Simulation summary

Q: What does DFT (r2SCAN) give for wurtzite boron arsenide (space group P6_3mc)?
A: The V/N is 13.7 A^3/atom.
Measurements on BAs (F-43m) find a volume of 13.63 Å³/atom (diffraction).

Q: What does DFT (r2SCAN) give for ScPt9Sn2 (space group P4/mmm)?
A: The cell length a is 4.007 angstrom and the lattice constant c is 12.04 angstrom.

Q: What does PET-OMat-S (machine-learned potential) give for a neutral Ni-on-Si antisite (next to 3 Ni, 1 Ru and 6 Si) in RuPtNi2Si8 (space group P-1) (36-atom cell, from the pure elements)?
A: The formation enthalpy is -0.19 eV.

Task: estimate the DFT (r2SCAN) result for a neutral missing Ti atom (V_{Ti}) (site 2 of 2) in Ti5TaIr2 (space group P-4m2) (32-site supercell, all Δμ = 0 relative to the elemental phases).
Answer: formation enthalpy 2.70 eV

Q: What does PET-OMat-S (machine-learned potential) give for Co5NiCu10 (space group Amm2)?
A: The V/N is 11.5 A^3/atom.

Q: What does DFT (PBEsol) give for a neutral W-on-Ni antisite defect (W_{Ni}) in WMoRuNi (space group Pmmm) (32-site supercell, all Δμ = 0 relative to the elemental phases)?
A: The formation enthalpy is 1.68 eV.

Task: estimate the DFT (r2SCAN) result for Au2Ag5Zn4 (space group Cm).
Answer: cell length a 9.128 angstrom, b-axis length 12.28 angstrom and lattice constant c 9.665 angstrom

Q: What does BEEF-vdW give for the (100) surface of MgHfZn (space group P4/nmm) (t_film = 6.4 Å)?
A: The calculated band gap is 0.00 eV.

Q: What does DFT (r2SCAN) give for the (100) surface of AcOBr (actinium oxybromide) (space group P4/nmm) (t_film = 8.5 Å)?
A: The EA is 1.28 eV.

Task: estimate the hybrid DFT (HSE06) result for Ge3Se4 (space group C2/m).
Answer: calculated band gap 0.00 eV

Task: estimate the mBEEF result for the (110) surface of NbRu2Fe (space group P4/mmm) (t_film = 11.0 Å).
Answer: density of states within about 0.2 eV of the Fermi energy 0.662 states/eV per atom, degree of spin polarisation around E_F -8.65 % and largest local spin magnetic moment μ_spin 3.358 μ_B

Task: estimate the WC result for CdHg3Te4 (space group Amm2).
Answer: V/N 36.8 A^3/atom